{"compound": "Pd10VNb", "space_group": "C2/m, #12", "method": "BEEF-vdW", "volume per atom [Å³ per atom]": 15.6}
{"compound": "In4PbGe3Te4", "space_group": "Pm", "system": "+2.25% biaxial strain in the (001) plane", "method": "r2SCAN+rVV10", "volume per atom [Å³ per atom]": 33.7}
{"compound": "C4H6O2", "space_group": "P2_1/c, #14", "method": "HSE06+D3", "volume per atom [Å³ per atom]": 8.6, "measured": "volume 8.96 Å³/atom (180 K, diffraction)"}
{"compound": "WC-type VC", "method": "PBEsol", "volume per atom [Å³ per atom]": 9.0, "measured": "VC (Fm-3m): volume 9.14 Å³/atom (diffraction)"}
{"compound": "ordered In0.6Al0.4P", "space_group": "R-3m, #166", "method": "PBEsol", "volume per atom [Å³ per atom]": 18.6}
{"compound": "CaMnPH", "space_group": "P63mc", "method": "PBEsol", "remark": "not the ground state", "volume per atom [Å³ per atom]": 15.9}
{"compound": "AlTiO3", "space_group": "R-3, #148", "system": "+1% equibiaxial strain in (0001)", "method": "r²SCAN", "volume per atom [Å³ per atom]": 9.7}
{"compound": "SnNiCa", "space_group": "P4/nmm, #129", "method": "PET-OMat-S (machine-learned potential)", "volume per atom [Å³ per atom]": 22.7}
{"compound": "ordered Hf2.5Ti0.5CN2", "space_group": "C2/m, #12", "system": "+0.5% equibiaxial strain in (001)", "method": "PBEsol", "volume per atom [Å³ per atom]": 11.4}
{"compound": "YRh2B2C", "space_group": "I4/mmm", "system": "at 5 GPa", "method": "HSE06", "volume per atom [Å³ per atom]": 11.8}
{"compound": "Sr3AsClBr2", "space_group": "P4/mmm", "method": "HSE06", "volume per atom [Å³ per atom]": 34.2}
{"compound": "Ta3VCrN5", "space_group": "R3m", "method": "PET-OMat-S (machine-learned potential)", "volume per atom [Å³ per atom]": 10.0}
{"compound": "ZrTa5B6", "space_group": "C2/m", "method": "PBEsol", "volume per atom [Å³ per atom]": 12.2}
{"compound": "NiCo3Fe12", "space_group": "Pm-3m, #221", "method": "r²SCAN", "volume per atom [Å³ per atom]": 11.5}
{"compound": "Y4SeS2", "space_group": "R-3m", "method": "r2SCAN+rVV10", "volume per atom [Å³ per atom]": 24.0}
{"compound": "NaCdCO3F", "space_group": "P-6m2", "method": "r²SCAN", "volume per atom [Å³ per atom]": 13.1}
{"compound": "Pt12LaB6", "space_group": "R-3m, #166", "method": "HSE06", "volume per atom [Å³ per atom]": 14.3}
{"compound": "PbB2Te4", "space_group": "I422, #97", "method": "PBEsol", "volume per atom [Å³ per atom]": 26.5}
{"compound": "ordered Mg0.5Cd0.5S", "space_group": "P4/mmm, #123", "method": "r²SCAN", "volume per atom [Å³ per atom]": 19.1}
{"compound": "SbInO3", "space_group": "Cm, #8", "method": "r²SCAN", "volume per atom [Å³ per atom]": 15.8}
{"compound": "SnSrO3", "space_group": "Imma, #74", "system": "pressure: 5 GPa", "method": "rigid-ion Morse (force field)", "volume per atom [Å³ per atom]": 13.0, "measured": "SnSrO3 (Pnma) at ambient pressure: volume 13.13 Å³/atom (diffraction)"}
{"compound": "Ru3FeSc2C2P2", "space_group": "Cm, #8", "method": "PET-MAD-S 1.6 (machine-learned potential)", "volume per atom [Å³ per atom]": 13.2}
{"compound": "C2ClNO", "space_group": "P-1, #2", "method": "PET-OMAD-S+D3(BJ) (machine-learned potential)", "volume per atom [Å³ per atom]": 17.1}
{"compound": "SnAg2Mn", "space_group": "Fm-3m, #225", "method": "r²SCAN", "volume per atom [Å³ per atom]": 18.5}